Calculated properties

1. PtCo2FeN [P4/mmm, #123], ε_biax = +2% in the (001) plane: SevenNet-0 (machine-learned potential) cell volume per atom 11.0 Å3/atom
2. H4PbNCl3 [R3]: SCAN+rVV10 cell volume per atom 19.0 Å3/atom
3. Cd2GeSe4 [I-42m, #121]: DFT-r2SCAN cell volume per atom 28.8 Å3/atom
4. Al3NiPt2 [P-4m2, #115], under 16 GPa pressure: DFT-PBEsol cell volume per atom 15.0 Å3/atom
5. scheelite-type BaMoO4 [I41/a], +1.5% uniaxial strain along [100]: DFT-PBEsol cell volume per atom 16.4 Å3/atom; vs measured: unstrained BaMoO4 (I41/a): volume 16.67 Å³/atom (298 K, diffraction)
6. SnZr4C2Se [P-6m2, #187]: r2SCAN+rVV10 cell volume per atom 17.2 Å3/atom
7. AlAuTi2 [I4/mmm, #139]: DFT-r2SCAN cell volume per atom 16.2 Å3/atom
8. AgCu2 [I4/mmm, #139]: vdW-DF-cx cell volume per atom 13.4 Å3/atom
9. pyrochlore bismuth iridate, ε_biax = +1.5% in the (111) plane: PET-OMAD-S (machine-learned potential) cell volume per atom 12.6 Å3/atom
10. PdSi (palladium monosilicide) [Pm-3m, #221]: PET-OMat-S (machine-learned potential) cell volume per atom 14.3 Å3/atom; vs measured: PdSi (Pnma): volume 14.51 Å³/atom (diffraction)
11. NpCl3 (neptunium(III) chloride) [P63/m, #176]: DFT-PBEsol cell volume per atom 24.2 Å3/atom; vs measured: volume 25.36 Å³/atom (diffraction)
12. Ge3Si2C [Cm], at 12 GPa: PET-OMAD-S (machine-learned potential) cell volume per atom 15.8 Å3/atom
13. AlGa5Ba5 [P-6m2, #187]: DFT-r2SCAN cell volume per atom 31.7 Å3/atom
14. YRh2P2 [P4/nmm], -2% uniaxial strain along [001]: PET-OMat-S (machine-learned potential) cell volume per atom 16.0 Å3/atom
15. CdCuNaS2 [P3m1, #156]: DFT-r2SCAN cell volume per atom 20.0 Å3/atom
16. Ga2NiRh3 [P-3m1, #164]: DFT-r2SCAN cell volume per atom 13.2 Å3/atom